Calculated properties

formula; space group; system; theory; remark; result; measured
(010) CoNiB surface; Ima2; 4.9 Å film; PBE; -; electron work function 3.90 eV; -
IrSn4; Ccce; -; PBE; -; formation energy from the elements -0.17 eV per atom; -
(11-20) TaMoCN surface; P-6m2; 5.4 Å film; r2SCAN; -; calculated energy gap 0.00 eV; -
Al3As2Sb; P3m1; Ge substitutional on Sb (Ge_{Sb}), 1 in 4; RPBE; doubtful; calculated max. energy gap near EF 0.572 eV; -
(100) C49-titanium disilicide surface; -; 7.0 Å film; r2SCAN; -; electronic DOS in a window of about ±0.2 eV centered on the Fermi energy 0.542 states/eV per atom; -
KFe2S3; Cmcm; neutral Fe self-interstitial (Fe_{i}), 24-atom cell; PBEsol; doubtful; "electronic DOS in a window of about ±0.4 eV centered on the Fermi energy 0.655 states/eV per atom; spin polarisation of the electronic states near the Fermi level -14.79 %; total magnetization of the cell 2.66 μ_B; largest on-site spin moment 1.612 μ_B"; -
In3GaTe4; Cmcm; -; PBE0; -; calculated energy gap 1.14 eV; -
monoclinic AlNbO4; C2/m; (100) surface, 11.6 Å film; PBE; doubtful: it includes the strain energy of another functional's geometry; surface energy γ 1.33 J/m²; -
CdAsP; I212121; -; LDA; -; formation energy from the elements -0.04 eV per atom; -
VCrCSi; R3m; Ta substituting for V, 25% Ta; r2SCAN; -; "cell parameter a 2.958 angstrom; c lattice constant 18.69 angstrom; mean distance between the dopant and its 3 nearest neighbours 2.150 angstrom; relative variation of the volume per atom 3.149 %"; -
InGaPSb; P3m1; neutral In antisite on the Sb site (In_{Sb}), 36-atom cell; PBE; -; "mean radial displacement of the defect's first coordination shell (positive outward) -0.042 angstrom; largest host-atom relaxation distance 0.242 angstrom"; -
CaSO4 (calcium sulphate); F-43m; (110)-oriented surface, 6.0 Å film; PBE; -; electron affinity χ 2.31 eV; -
(010) TiPtSi2 surface; P21/m; 7.4 Å film; PBE; doubtful: it includes the strain energy of another functional's geometry; surface energy γ 1.63 J/m²; -
epsilon-GaTe; P-6m2; sheet, 3 layers; LDA; -; calculated energy gap 0.65 eV; GaTe (C2/m): band gap 1.67 eV (nanostructure, 4 layers, room-temperature photoluminescence peak)
InGaAlP3; Cm; (010) surface, 8.0 Å film; revPBE+D3(BJ); -; valence band maximum below the vacuum level 5.52 eV; -
(010) Al5GaSb6 surface; Cm; 13.2 Å film; SevenNet-l3i5 (machine-learned potential); -; surface energy γ 0.48 J/m²; -